## ordered In0.5Ga0.5P (space group P3m1, No. 156), uniaxial strain ∥ [0001]: -1%
r²SCAN results
strain energy Es: 1.195 meV/atom
σ (uniaxial, tension positive): -1.613 GPa

## cadmium sulfide (space group P63mc, No. 186), lattice fixed to that of CdSe
r²SCAN results
hole effective mass mh* harmonically averaged over directions: 0.396 m0
experiment: unstrained CdS (P63mc): hole mass = 0.8 m_e (density-of-states)

## Sn4PbGe5 (space group R3m, No. 160)
MACE-MPA-0 (machine-learned potential) results
formation enthalpy: 0.10 eV/atom

## ordered ZnS0.5Se0.5 (space group R3m, No. 160), uniaxial strain ∥ [1-100]: +2.25%
HSE06@PBE results
computed energy band gap: 2.26 eV

## SbNb2BiO10 (space group Pm, No. 6)
PBEsol results
remark: doubtful: it includes the strain energy of another functional's geometry
formation enthalpy: -1.72 eV/atom

## FeRhSi (space group Pnma)
PBE results
magnetic moment per atom: 0.79 μ_B/atom

## HfPtSe4 (space group C2/m, No. 12), lattice fixed to that of TiPtSe4
PBE+D3(BJ) results
mean distance to the closest neighbouring atom: 2.560 Å
⟨d⟩ from the Hf site to its 6 NNs: 2.629 Å

## InS, sheet, +1.5% uniaxial strain in its plane, at right angles to a shortest lattice vector
PBE results
electron band mass: 0.24 m0

## tungsten mononitride (space group I4/mmm, No. 139), +1.2% equibiaxial strain in (001)
PBE results
density of states N(E) averaged over approximately EF ± 0.2 eV: 0.465 states/eV per atom
strain energy Es: 7.524 meV/atom
avg. in-plane stress (+ = tension): 7.963 GPa

## CaCdO2 (space group P4/mmm, No. 123)
vdW-DF-cx results
formation enthalpy: -2.03 eV/atom

## ε-Ag3Sn (space group Pmmn, No. 59), +2.4% (010) biaxial strain, out-of-plane dimension fixed
PBE results
density of states N(E) averaged over approximately EF ± 0.2 eV: 0.290 states/eV per atom
strain energy Es: 11.11 meV/atom
avg. in-plane stress (+ = tension): 3.562 GPa

## YInGa2O6 (space group R3, No. 146), lattice fixed to that of ScInGa2O6
r²SCAN results
computed Eg^dir: 3.467 eV

## BiSbTe3 (space group P2/m, No. 10), uniaxially strained by +3% along [010], zero transverse strain
PBE+D3 results
σ (uniaxial, tension positive): 1.881 GPa

## BaSrNb2O6 (space group P4/mmm), at 10 GPa
r²SCAN results
cell volume per atom: 12.8 Å³/atom

## stannite-type copper cadmium tin selenide, -2.4% equibiaxial strain in (001)
PBE+D3(BJ) results
remark: without LO-TO splitting
ω_max(Γ): 229 cm^-1

## rock-salt vanadium monoxide, +1.5% equibiaxial strain in (110)
MACE-MPA-0 (machine-learned potential) results
cell volume per atom: 11.2 Å³/atom
experiment: unstrained VO (Fm-3m): volume = 8.57 Å³/atom (diffraction)

## scandium aluminate (space group R3c, No. 161)
PBEsol results
computed Eg^dir: 4.818 eV

## MgTiO3 (space group Pm-3m)
GW (G₀W₀@PBEsol) results
computed Eg^dir: 3.180 eV
experiment: MgTiO3 (geikielite, R-3): band gap = 3.7 eV

## VMoN2 (space group R-3m, No. 166)
PBE results
remark: doubtful
density ρ: 7.686 g/cm3
mean distance to the closest neighbouring atom: 2.088 Å
cell length a: 2.949 Å
cell length c: 15.05 Å
⟨d⟩ from the V site to its 6 NNs: 2.060 Å

## ordered Zn0.5Hg0.5Se0.5Te0.5 (space group R3m, No. 160)
Stillinger-Weber (force field) results
cell volume per atom: 27.7 Å³/atom

## HfTa2Nb2C5 (space group Cm)
PBEsol results
formation enthalpy: -0.74 eV/atom

## CSiO4 (space group F-43m)
PBE+rVV10L results
Poisson's ratio (Voigt–Reuss–Hill average): 0.330
longitudinal wave velocity of the polycrystalline aggregate: 11.28 km/s
transverse acoustic velocity vT in polycrystalline form: 5.684 km/s
Debye temperature from elastic wave velocities: 796.9 K

## Ti2Fe4SnC (space group P4/mmm, No. 123)
PET-OMat-S (machine-learned potential) results
cell volume per atom: 11.9 Å³/atom

## ordered Hf0.75Ti0.25S2 (space group Cmmm, No. 65)
LDA results
cell volume per atom: 18.2 Å³/atom

## SiS2-type beryllium chloride
PBE+D3(BJ) results
electron band mass: 0.66 m0

## HfGe2SiO8 (space group C2, No. 5)
mBJ results
computed energy band gap: 7.22 eV

## ordered ZnSn0.5Ge0.5N2 (space group Pc, No. 7), -0.5% equibiaxial strain in (010)
PBE results
cell volume per atom: 12.7 Å³/atom

## CoPt (space group Pm-3m, No. 221)
PBEsol results
density of states N(E) averaged over approximately EF ± 0.2 eV: 1.711 states/eV per atom
Fermi-surface average of vF: 2.374 10⁵ m/s
spin polarisation of the electronic states near the Fermi level: -86.42 %
maximum spin magnetic moment on a single atom: 1.986 Bohr magnetons
experiment: CoPt (CuAuI type, P4/mmm): ordered moment = 1.6 μB (for Co, atomically ordered)

## ScCd4 (space group I4/m, No. 87)
MACE-MPA-0 (machine-learned potential) results
lowest zone-center optical phonon frequency (negative if imaginary): 50.51 cm^-1

## YTaBr7Cl (space group P1, No. 1), -1.2% equibiaxial strain in (100)
optB88-vdW results
remark: doubtful
hole effective mass mh* harmonically averaged over directions: 2.030 m0

## ordered CdS0.5Se0.5 (space group R3m, No. 160), +1.5% equibiaxial strain in (0001)
PBE+D3 results
cell volume per atom: 27.7 Å³/atom

## L11 PdPt
PBEsol results
density ρ: 17.00 g/cm3
mean distance to the closest neighbouring atom: 2.748 Å
cell length a: 2.748 Å
cell length c: 13.51 Å
⟨d⟩ from the Pd site to its 12 NNs: 2.751 Å